At the SevenNet-l3i5 (machine-learned potential) level, tetragonal ZrNbGe₂O₈ [#115] (at 1.5 GPa) shows an average volume per atom of 11.0 Å3/atom.
At the GGA-PBE level, chalcopyrite MgSiP2 [I-42d] (+3% biaxial strain in the (001) plane) shows an average volume per atom of 21.4 Å3/atom. Experimentally, unstrained MgSiP2 (I-42d) has a volume of 20.65 Å³/atom (diffraction).
At the HSE06@PBE level, 8H-silicon carbide (started as P63mc (form 1)) shows a theoretical E_gap of 2.71 eV. In the lab, it shows a band gap of 2.86 eV (8H, indirect, exciton gap).
According to WC, monoclinic nickel diphosphide (+1.6% biaxial strain in the (100) plane) (remark: doubtful: the gap is so narrow that the bands may be inverted) has a hole conductivity effective mass (directional harmonic mean) of 0.186 m₀.
At the GGA-PBE level, tetragonal ordered NaCl₀.₈Br₀.₂ [#139] (remark: doubtful) shows a hole conductivity effective mass (directional harmonic mean) of 1.633 m₀.
According to GGA-PBEsol, trigonal SnGa₂Co₆Mn₃ [#164] (-3.6% uniaxial strain along [0001]) has a total magnetic moment per atom of 1.10 Bohr magnetons per atom.
According to GGA-PBE, Ga2Al3P3As2 [R3m] (+0.75% biaxial strain in the (0001) plane) has an average volume per atom of 22.2 Å3/atom.
According to PET-OMat-S (machine-learned potential), Zn3NCl3 [Pm-3m] has a heat of formation of -0.40 eV per atom.
At the TASK level, monoclinic ordered In₀.₂₅Ga₀.₅Al₀.₂₅As [#8] (+1.5% uniaxial strain along [001], other dimensions held) shows a CBM effective mass of 0.10 m₀.
According to GGA-PBEsol, trigonal CuYTe₂ [#156] (+2.4% biaxial strain in the (10-10) plane, other dimensions held) (remark: without LO-TO splitting) has a maximum zone-center phonon frequency (no LO-TO splitting) of 174 cm^-1.
According to HSE06@PBE, ilmenite-type zinc metagermanate has a theoretical direct band gap of 4.063 eV.
At the GGA-PBE level, Sc3Al2N5 [R-3m] shows an average volume per atom of 10.3 Å3/atom.